Calculated properties

## SiC in P63mc
GFN1-xTB (tight binding) results
volume per atom: 11.3 Å³/atom
lab value: SiC (R3m): volume = 10.36 Å³/atom (diffraction)

## Sn4GeS3Te2 in R3m, under biaxial strain of +1% in the (0001) plane
PET-OMAD-S (machine-learned potential) results
ΔE vs. the undeformed cell: 0.808 meV atom⁻¹
avg. in-plane stress (+ = tension): 0.507 GPa

## Hf3VN4 (hafnium vanadium nitride) in Pm-3m
MACE-MPA-0 (machine-learned potential) results
bulk modulus: 268 GPa

## RhPt in R-3m, +0.8% biaxial strain in the (0001) plane
GGA-PBEsol results
remark: without LO-TO splitting
top zone-centre optical mode: 232 cm⁻¹

## LaLuTa2O8 in P2, on the lattice of YLuTa2O8
GGA-PBE results
remark: doubtful
hole effective mass (harmonic mean over directions): 2.250 mₑ

## AgMnO2 in Cmcm, +3% biaxial strain in the (001) plane, other dimensions held
GGA-PBEsol results
remark: doubtful
density of states within about 0.2 eV of the Fermi energy: 0.131 states/eV per atom
spin polarization around the Fermi energy: 87.57 %

## MoNiP2 (molybdenum nickel phosphide) in P-3m1, under biaxial strain of -1.6% in the (0001) plane
GGA-PBEsol results
out-of-plane strain normal to (0001): 1.409 %

## HfOS in P2_13
CHGNet 0.3.0 (machine-learned potential) results
polycrystalline longitudinal elastic wave velocity vl: 3.945 km/s
transverse acoustic velocity vT in polycrystalline form: 1.585 km/s
θD from elastic constants: 214.5 K

## Sr2FeWO6 (strontium iron tungsten oxide) in Fm-3m
GGA-PBEsol results
calculated energy band gap: 0.00 eV

## InSb-I, under biaxial strain of +3% in the (001) plane
r²SCAN results
volume per atom: 36.2 Å³/atom
lab value: unstrained InSb (F-43m): volume = 33.98 Å³/atom (diffraction)

## GeBi2SeTe3 in Imm2
AM05 results
remark: doubtful: it includes the strain energy of another functional's geometry
E_form: -0.08 eV per atom

## PdFe5 intermetallic in P-6m2, using the PdNi5 cell parameters
GGA-PBE results
magnetization M: 2.21 μB/atom

## Zr2GeSiO8 in I-4, +2.4% [110] uniaxial strain, lateral dimensions fixed
GGA-PBE results
ΔE vs. the undeformed cell: 6.617 meV atom⁻¹
axial stress under uniaxial loading (tensile positive): 8.810 GPa

## ScTi3C4 in Cmmm
GGA-PBE results
density of states within about 0.2 eV of the Fermi energy: 0.271 states/eV per atom

## Zr3TiN2 in Pm, -1.2% biaxial strain in the (010) plane
rev-vdW-DF2 results
density of states within about 0.4 eV of the Fermi energy: 0.538 states/eV per atom

## SnGeSiN4 in Pm, -3.6% biaxial strain parallel to (100), zero out-of-plane strain
GGA-PBEsol results
ΔE vs. the undeformed cell: 40.43 meV atom⁻¹
avg. in-plane stress (+ = tension): -14.55 GPa

## In3AlP2As2 in Cm, -1% biaxial strain in the (001) plane
GGA-PBEsol results
maximum distance from In to its first-shell neighbors: 2.654 Å
out-of-plane strain normal to (001): 0.916 %

## MoNb2N3 (molybdenum niobium nitride) in P-3m1
r²SCAN results
theoretical density: 8.503 g/cm^3
mean NN distance: 2.184 Å
lattice constant a: 3.113 Å
lattice parameter c: 7.537 Å
Mo-site bond length averaged over the 6 nearest neighbours: 2.198 Å

## B2 LaMg in Pm-3m, -0.5% biaxial strain in the (110) plane
PET-OMAD-S (machine-learned potential) results
remark: without LO-TO splitting
top zone-centre optical mode: 196 cm⁻¹

## PtCoNi2Si4 (platinum cobalt nickel silicide) in Pm
PET-OMat-S (machine-learned potential) results
bulk modulus: 175 GPa

## Cd2TeS in P-4m2
GGA-PBE results
volume per atom: 31.0 Å³/atom

## CrWN2 in Pmm2, -2% uniaxial strain along [010]
r²SCAN results
volume per atom: 9.1 Å³/atom

## MgCuO2 (magnesium copper oxide) in Amm2
r²SCAN results
remark: doubtful: it includes the strain energy of another functional's geometry
E_form: -1.83 eV per atom

## Al3As2Sb in Cm, under biaxial strain of +3% in the (001) plane
r²SCAN results
lattice constant a: 14.09 Å
b: 4.259 Å
lattice parameter c: 11.44 Å
theoretical density: 3.774 g/cm^3
mean NN distance: 2.517 Å
shortest bond length from Sb to its first coordination sphere: 2.654 Å